| Compound | Space group | Case | Functional | Volume per atom [Å³/atom] | expt. |
|---|---|---|---|---|---|
| In3PAsSb | #20 | - | optB88-vdW | 31.0 | - |
| RbAuF4 | #71 | - | r2SCAN+D3(BJ)-ATM | 16.7 | RbAuF4 (I4/mcm): volume 18.86 Å³/atom (diffraction) |
| YNi4Ge | Cmmm | - | PET-OMat-S (machine-learned potential) | 14.0 | - |
| In3AlAsSb3 | #156 | - | r2SCAN+SOC | 32.0 | - |
| In5PAs4 | #119 | +1.2% isotropic strain within the (001) plane | LDA | 27.3 | - |
| Sr2Ir2AlSi | #99 | -1.5% isotropic strain within the (001) plane | PBEsol | 22.6 | - |
| Ni3SnN | #221 | -1.5% isotropic strain within the (111) plane | BLYP | 12.5 | - |
| HgZn4Te5 | #160 | - | PBEsol | 29.2 | - |
| AuC2N3 | #63 | +2.4% isotropic strain within the (001) plane | r2SCAN+D3(BJ) | 14.3 | - |
| Mn2Fe | C2/c | - | r²SCAN | 10.2 | - |
| LuScAl2O6 | R3 | - | r²SCAN | 9.9 | - |
| Au3AsTe4 | #121 | +2.25% isotropic strain within the (001) plane | r2SCAN+D4 | 30.5 | - |
| hexagonal GaP | - | - | PBEsol | 20.1 | GaP (F-43m): volume 20.24 Å³/atom (diffraction) |
| CaOF | #12 | - | PBEsol | 12.9 | - |
| Mg2ScPd3 | #123 | under uniaxial strain of +1.5% in the [110] direction | rev-vdW-DF2 | 16.9 | - |
| ZnTe | - | +0.75% isotropic strain within the (111) plane | MS2 | 28.1 | unstrained ZnTe (F-43m): volume 28.08 Å³/atom (diffraction) |
| Ca3SiO | #74 | - | HSE06 | 20.8 | Ca3SiO (Pnma): volume 20.98 Å³/atom (diffraction) |
| Ca4PNBr2 | #10 | - | mBEEF | 24.6 | - |
| Al4PAs2Sb | #160 | - | GFN1-xTB (tight binding) | 22.3 | - |
| TaAlF6 | Fm-3m | - | PBEsol | 22.6 | - |
| Sc2Si3 | #44 | - | r²SCAN | 18.2 | - |
| AuSbF6 | #148 | - | SevenNet-l3i5 (machine-learned potential) | 17.3 | - |
| Mo3Rh2Pt | #156 | - | PBEsol | 14.7 | - |
| K4H2ClBr | #10 | external pressure of 2 GPa | LDA | 23.4 | - |
| SrLa2TiO6 | #12 | - | HSE06 | 14.5 | - |
| Ti3N | #65 | - | r2SCAN+D3(BJ)-ATM | 13.5 | - |
| AgInSeS | #6 | - | r²SCAN | 26.6 | - |
| RbY2TlS4 | P-6m2 | - | PET-OMat-S (machine-learned potential) | 27.1 | - |
| palmierite-type Ba3Nb2O8 | - | -1% isotropic strain within the (10-10) plane | LDA | 16.2 | unstrained Ba3Nb2O8 (R-3m): volume 17.29 Å³/atom (diffraction) |
| RbVOBr2Cl2 | #5 | - | SOGGA | 27.1 | - |
| MgLaScCd | #44 | - | PBEsol | 25.6 | - |
| Pb4SSe2Te | #160 | external pressure of 2 GPa | r²SCAN | 28.9 | - |